Simulation summary

formula	symmetry	system	theory	result	experiment
NbPt₃S₈	P-3m1, trigonal	+1.2% isotropic strain within the (0001) plane	r²SCAN+D3(BJ)	lattice constant a 3.549 Å; lattice constant c 21.04 Å; density 6.763 g/cm³; mean distance to the nearest neighbour 2.417 Å; shortest distance from Pt to its first shell of neighbours 2.384 Å; longest distance from Pt to its first shell of neighbours 2.389 Å	-
CoPd₇	I4/mmm, tetragonal	-	GGA-PBEsol	lattice constant a 3.833 Å; lattice constant c 15.39 Å; density 11.81 g/cm³; mean distance to the nearest neighbour 2.679 Å	-
ordered CsBa₀.₅Sr₀.₅TeF	P4mm, tetragonal	under 1.5 GPa pressure	HSE	lattice constant a 4.864 Å; lattice constant c 10.65 Å; density 5.164 g/cm³; mean distance to the nearest neighbour 3.067 Å; shortest distance from Ba to its first shell of neighbours 2.682 Å; longest distance from Ba to its first shell of neighbours 2.682 Å	-
YMn₂O₆	P-31m, trigonal	-	r²SCAN	lattice constant a 4.891 Å; lattice constant c 4.865 Å; density 4.856 g/cm³; mean distance to the nearest neighbour 1.913 Å	-
ZrGeSeTe₃	Cmc2₁, orthorhombic	-	r²SCAN+D3(BJ)	lattice constant a 3.947 Å; lattice constant b 16.80 Å; lattice constant c 10.52 Å; density 5.960 g/cm³; mean distance to the nearest neighbour 2.645 Å	-
BeHgGe₂As₄	Fmm2, orthorhombic	-	r²SCAN	lattice constant a 7.986 Å; lattice constant b 7.994 Å; lattice constant c 11.22 Å; density 6.071 g/cm³; mean distance to the nearest neighbour 2.346 Å	-
ordered SnS₀.₅Se₀.₁₂₅Te₀.₃₇₅	C2/m, monoclinic	+1% [001] uniaxial strain	r²SCAN	lattice constant a 14.06 Å; lattice constant b 4.273 Å; lattice constant c 15.01 Å; density 5.766 g/cm³; mean distance to the nearest neighbour 2.924 Å; shortest distance from S to its first shell of neighbours 2.856 Å	-
WTiIr2O8	Cmm2	-0.5% biaxial strain in the (100) plane	r²SCAN	lattice constant a 6.647 Å; lattice constant b 6.687 Å; lattice constant c 5.886 Å; density 9.445 g/cm³; mean distance to the nearest neighbour 1.926 Å; shortest distance from O to its first shell of neighbours 1.866 Å	-
C₆H₆N₂O₂Te	P-1, triclinic	under 1.5 GPa pressure	r²SCAN+D3(BJ)	lattice constant a 4.790 Å; lattice constant b 5.784 Å; lattice constant c 12.90 Å; density 2.512 g/cm³; mean distance to the nearest neighbour 1.183 Å; shortest distance from C to its first shell of neighbours 1.079 Å	-
ordered GaSi₀.₅Ge₀.₅O₃	P31m, trigonal	under 9 GPa pressure	HSE	lattice constant a 4.836 Å; lattice constant c 5.604 Å; density 4.918 g/cm³; mean distance to the nearest neighbour 1.747 Å; shortest distance from O to its first shell of neighbours 1.631 Å; longest distance from O to its first shell of neighbours 1.920 Å	-
Ti₄Ru₃Cu	Pmmm, orthorhombic	-	r²SCAN	lattice constant a 3.075 Å; lattice constant b 4.327 Å; lattice constant c 8.676 Å; density 8.030 g/cm³; mean distance to the nearest neighbour 2.652 Å	-
Hf₈NiPd	P4/mmm, tetragonal	-2% [110] uniaxial strain	r²SCAN	lattice constant a 3.153 Å; lattice constant c 20.09 Å; density 13.25 g/cm³; mean distance to the nearest neighbour 2.901 Å; shortest distance from Hf to its first shell of neighbours 2.726 Å; longest distance from Hf to its first shell of neighbours 3.630 Å	-
Xe	Im-3m, cubic	-	HSE06+D3	lattice constant a 5.267 Å; density 2.984 g/cm³; mean distance to the nearest neighbour 4.561 Å; shortest distance from Xe to its first shell of neighbours 4.561 Å; longest distance from Xe to its first shell of neighbours 4.561 Å	Xe (fcc, Fm-3m): density = 3.78 g/cm³
FePdPt2Ni4	P-4m2	at 3 GPa	GGA-PBEsol	lattice constant a 3.637 Å; lattice constant c 14.72 Å; density 13.43 g/cm³; mean distance to the nearest neighbour 2.545 Å; shortest distance from Ni to its first shell of neighbours 2.522 Å; longest distance from Ni to its first shell of neighbours 2.664 Å	-
cyclohexasulfur (S)	-	under 1 GPa pressure	HSE06+D3	lattice constant a 10.65 Å; lattice constant c 4.251 Å; density 2.294 g/cm³; mean distance to the nearest neighbour 2.042 Å; shortest distance from S to its first shell of neighbours 2.042 Å; longest distance from S to its first shell of neighbours 2.042 Å	S (R-3) at ambient pressure: a = 10.818, c = 4.28 Å; S (epsilon rhombohedral (S6 rings), R-3) at ambient pressure: density = 2.14 g/cm³
Co₂Pd₃Fe	Pmm2, orthorhombic	-0.5% [001] uniaxial strain	GGA-PBEsol	lattice constant a 2.658 Å; lattice constant b 3.604 Å; lattice constant c 8.086 Å; density 10.57 g/cm³; mean distance to the nearest neighbour 2.538 Å; shortest distance from Co to its first shell of neighbours 2.498 Å	-